Computed values

When Mn3Co4Sn (I4/mmm) is calculated with r²SCAN, the calculated band gap is 0.00 eV.

We ran GGA-PBEsol on Ca2CuAuZn4Sn2 (Amm2) and found that its calculated band gap is 0.00 eV.

We ran HSE on fluorite-type SnO2 (Fm-3m) and found that its calculated band gap is 1.82 eV. Measurements on SnO2 (rutile, P42/mnm) find a band gap of 3.8 eV (powder, UV-vis-NIR diffuse reflectance).

We ran HISS on Sn$_{2}$Cd$_{4}$SeTe$_{5}$ (P3m1) (same cell size and shape as Sn$_{2}$Ge$_{4}$SeTe$_{5}$) and found that its calculated band gap is 0.00 eV.

We ran rVV10 on SnAg$_{4}$In$_{3}$ (P$\bar{6}$m2) and found that its calculated band gap is 0.00 eV.

When La$_{2}$NiO$_{2}$ (I4/mmm) is calculated with HSE, the calculated band gap is 0.25 eV.

When ZnMoO$_{4}$ (P2$_{1}$/c) is calculated with HSE, the calculated band gap is 5.97 eV. Experimentally, ZnMoO4 (wolframite, P2/c) has a band gap of 3.22 eV.

When Ca$_{4}$TeSBr$_{2}$ (P2/m) is calculated with HSE, the calculated band gap is 0.00 eV.